Calculated properties

Formula & Space group & Case & Theory & Remark & Result & lab value \\
\hline
HfTiMo2Si8 & Pm & +1.6% biaxial strain in the (100) plane, other dimensions held & r²SCAN & - & density of electronic states g(E) within roughly 0.4 eV on either side of the Fermi level 0.379 states/eV per atom; E$_{strain}$ 7.901 meV per atom; average in-plane stress (σ$_{xx}$ + σ$_{yy}$)/2 (tensile > 0) 5.168 GPa & - \\
AlCuNb$_2$ & Pmmm & biaxially strained by +1% in the (001) plane & PET-MAD-S 1.6 (machine-learned potential) & - & E$_{strain}$ 2.698 meV per atom; average in-plane stress (σ$_{xx}$ + σ$_{yy}$)/2 (tensile > 0) 2.607 GPa & - \\
PbHfO3 & P4mm & - & HSE06 & - & calculated E$_g$^dir 3.755 eV & PbHfO3 (perovskite, Pbam): band gap 3.4 eV (optical measurement) \\
SbNbC$_2$ & P6$_3$mc & - & PET-MAD-S 1.6 (machine-learned potential) & doubtful: it relaxed to a cell whose proportions differ from the given one's by over 8% & formation energy 0.65 eV per atom & - \\
RuNb$_3$N$_4$ & P3m1 & biaxially strained by -0.75% in the (0001) plane & r²SCAN & - & density of electronic states g(E) within roughly 0.2 eV on either side of the Fermi level 0.383 states/eV per atom & - \\
PbCuAg$_2$ & P$\bar{6}$m2 & at 4 gigapascals & r²SCAN & - & lattice parameter along the a axis 3.120 Å; c-axis lattice parameter 17.53 Å; density ρ 10.93 g/cc; average nearest-neighbour interatomic distance 2.754 Å; mean distance between the lead site and the 12 closest atoms 3.041 Å & - \\
CrTiC$_2$ & R$\bar{3}$m & -3.6% [0001] uniaxial strain, lateral dimensions fixed & PET-OMat-S (machine-learned potential) & - & frequency of the lowest Γ-point optical mode (negative values denote imaginary frequencies) 174.6 cm-1 & - \\
In$_4$NAs$_2$Sb & Pmm2 & - & PET-OMAD-S (machine-learned potential) & - & formation energy 0.04 eV per atom & - \\
PbAl2ZrO6 & R32 & - & r²SCAN & - & m$_e$* 1.34 m_e & - \\
TiSiO4 & I41md & +1.5% biaxial strain in the (100) plane & LDA & - & calculated electronic band gap 1.33 eV & - \\
Ti$_3$SrBa$_2$O$_9$ & Pm & biaxially strained by +2.4% in the (001) plane & r²SCAN & - & average volume per atom 13.0 Å³/atom & - \\
Ag$_8$SbAs$_3$ & Amm2 & - & MACE-MPA-0 (machine-learned potential) & - & formation energy 0.09 eV per atom & - \\
ZrCs$_2$F$_4$Br$_2$ & P4/mmm & +2% [001] uniaxial strain, lateral dimensions fixed & PBEsol & - & E$_{strain}$ 0.568 meV per atom; axial stress under uniaxial loading (tensile positive) 0.308 GPa & - \\
BiNiLu & F$\bar{4}$3m & at the lattice parameters of LuNiSb & r²SCAN & - & largest on-site spin moment 0.000 μB & - \\
WGeO$_4$ & R$\bar{3}$m & - & PET-OMat-S (machine-learned potential) & - & average volume per atom 30.2 Å³/atom & - \\
Al$_4$P$_3$As & Cm & - & GFN1-xTB (tight binding) & - & frequency of the lowest Γ-point optical mode (negative values denote imaginary frequencies) 72.76 cm-1 & - \\
BiAs$_3$Se$_2$Te$_4$ & Imm2 & at the lattice parameters of BiSb$_3$Se$_2$Te$_4$ & r²SCAN & - & density of electronic states g(E) within roughly 0.2 eV on either side of the Fermi level 0.486 states/eV per atom & - \\
Al$_3$Ti$_2$C$_4$ & P6$_3$/mmc & at the lattice parameters of Hf$_2$Al$_3$C$_4$ & r²SCAN & - & density of electronic states g(E) within roughly 0.4 eV on either side of the Fermi level 0.174 states/eV per atom & - \\
SnSi$_2$Ge$_3$ & Cm & ordered, space group Cm, 44% unlike pairs & r²SCAN & doubtful: the gap is so narrow that the bands may be inverted & m$_e$* 0.08 m_e & - \\
tetragonal HfO$_2$ & - & +3% [001] uniaxial strain, lateral dimensions fixed & GW (G0W0@PBE) & - & calculated electronic band gap 6.35 eV & unstrained HfO2 (phase not stated): band gap 5.9 eV \\
RuCuAl2 & P4/mmm & -2% biaxial strain in the (100) plane & PBE & without LO-TO splitting & highest optical phonon frequency at Γ 419 cm-1 & - \\
Ta$_2$Se$_3$S & - & sheet & PBE & - & lattice parameter along the a axis 3.435 Å; length of lattice vector b 5.973 Å; average nearest-neighbour interatomic distance 2.539 Å; thickness between the outermost atoms 3.416 Å & - \\
MgMnF4 & Cmmm & - & HSE06 & - & calculated electronic band gap 5.15 eV & - \\
InCo$_4$Fe$_2$Si & R$\bar{3}$m & - & PBE & - & density of electronic states g(E) within roughly 0.2 eV on either side of the Fermi level 0.417 states/eV per atom; spin polarization P close to the Fermi level -13.87 %; largest on-site spin moment 2.962 μB & - \\
GaAs & P6$_3$/mmc & - & GFN1-xTB (tight binding) & - & bulk modulus 65 GPa & GaAs (cubic, F-43m): bulk modulus 75 GPa \\
Mo2GaC MAX phase & P63/mmc & +2.4% biaxial strain in the (0001) plane & PBEsol & - & density of electronic states g(E) within roughly 0.2 eV on either side of the Fermi level 0.576 states/eV per atom; average in-plane stress (σ$_{xx}$ + σ$_{yy}$)/2 (tensile > 0) 5.120 GPa & - \\
ZrHfN$_2$F$_2$ & P$\bar{4}$m2 & +2% [110] uniaxial strain & HSE06@PBE & - & calculated electronic band gap 4.98 eV & - \\
NbOCl$_3$ & P4$_2$/mnm & - & rSCAN & - & calculated E$_g$^dir 2.752 eV & - \\
orthorhombic MgSiN2 & Pna21 & +1% uniaxial strain along [100] & SevenNet-l3i5 (machine-learned potential) & - & average volume per atom 10.9 Å³/atom & - \\
Bi$_2$ZnSr$_2$ & Ibam & - & r²SCAN & doubtful & density of electronic states g(E) within roughly 0.2 eV on either side of the Fermi level 0.035 states/eV per atom & - \\
NiLa$_2$SiO$_6$ & P4/mmm & - & WC & not the ground state; doubtful: it includes the strain energy of another functional's geometry & formation energy -2.82 eV per atom & - \\
PbFCl-type BaFI & - & - & PW91 & - & calculated E$_g$^dir 4.039 eV & - \\